* Pt₂AlGe [P2₁/c]: DFT (r2SCAN) D_calc 12.72 g/cm3, E_coh 5.48 eV per atom, electronic density of states at the Fermi level N(E_F) 0.189 per eV per atom
* Ta₂Mo₁₆H₃Te₂₄ [P1̄], (100)-oriented surface: DFT (r2SCAN) surface formation energy 0.3 J/m^2
* CsGe₂Ta₈Te₈ [C222], without spin polarization: r²SCAN+rVV10 D_calc 8.68 g/cm3, E_coh 5.54 eV per atom, electronic density of states at the Fermi level N(E_F) 0.144 per eV per atom
* FrSm₆₃ [Fm3̄m]: DFT-PBEsol G 23 GPa, Young's modulus E 57 GPa
* beryllium aluminate (BeAl₂O₄) [Fd3̄m]: DFT-PBEsol bulk modulus B_0 215 GPa; vs experimental value: BeAl2O4 (chrysoberyl): bulk modulus = 242 GPa (single crystal, isothermal, K' assumed 4, diamond anvil cell XRD)
* Ra₄ThO₆ [R3̄c]: hybrid DFT (HSE06) calculated E_g 3.9 eV
* HfGa [Cmcm]: DFT (r2SCAN) magnetic moment 0.0 Bohr magnetons per atom
* Nb₄Ge₃ [I4̄3d]: DFT-PBEsol enthalpy of formation -0.4 eV per atom
* LuNiIn2 [Cmcm], (130) surface, no spin: DFT (r2SCAN) surface formation energy 1.1 J/m^2
* NaLi5Ga7AlSb2Te12 [P1]: DFT (r2SCAN) magnetic moment 0.0 Bohr magnetons per atom
* ZnHfO₃ [R3̄]: DFT (r2SCAN) mean atomic volume 12 Å³ per atom
* Co₄Ge₃As [Pm]: DFT (r2SCAN) magnetic moment 0.0 Bohr magnetons per atom
* gadolinium iodide (GdI₃) [R3̄]: hybrid DFT (HSE06) calculated minimum vertical gap between the valence and conduction bands 3.92 eV, calculated E_gap with SO coupling 3.17 eV
* NbPS [Immm], compare: mixture: DFT-PBEsol V_PBEsol 15.77 Å³ per atom, PBEsol formation energy -0.949 eV per atom; vs experimental value: volume = 16.08 Å³/atom (diffraction)
* BaH2S4 [P21]: rev-vdW-DF2 calculated E_g 1.6 eV
* Sr₃Zn₂As₂S₂ [R3̄m]: hybrid DFT (HSE06) calculated E_g 1.4 eV
* Ti₃VReCoO [I4₁md]: DFT (r2SCAN) D_calc 8.29 g/cm3, E_coh 5.86 eV per atom, electronic density of states at the Fermi level N(E_F) 0.683 per eV per atom
* Ag7CuMnGa7O8S8 [P1]: hybrid DFT (HSE06) calculated E_g 0.5 eV
* LaCuSb₂ [P4/nmm], (201)-oriented surface: DFT-PBEsol surface formation energy 0.9 J/m^2
* W₁₀Ge₁₀Si₉ [Amm2]: DFT (r2SCAN) enthalpy of formation -0.1 eV per atom
* Al₂SnO₄ [Ama2], substitutional N on the O site (N_O): r²SCAN, against HSE06's band edges acceptor ionization energy ΔE_A from the valence band edge 1.83 eV, N defect level depth (deepest level) 1.83 eV
* LiLuMg₆ [P4̄3m], H in an interstitial position (Hᵢ): DFT (r2SCAN) binding energy of an extra hydrogen atom to the host lattice 0.96 eV, excess volume of the cell with one added H atom over the pristine cell 1.7 Å^3, total magnetic moment of the cell with one extra H atom relative to the pristine cell 0.00 Bohr magnetons
* CsScReIr4As2 [P4/mmm]: DFT (r2SCAN) average surface energy of the equilibrium crystal shape 0.66 J/m^2, Wulff area ratio A_{hkl}/A_total for the dominant form 56 %, particle flatness (Wulff model) 3.33, equilibrium crystal shape (ECS) elongation 1, sphericity of the equilibrium crystal shape 0.74, formation energy of a 5 nm nanoparticle -0.311 eV per atom
* CALYO (CaYAlO₄) [Cmc2₁]: hybrid DFT (HSE06) enthalpy of formation -3.3 eV per atom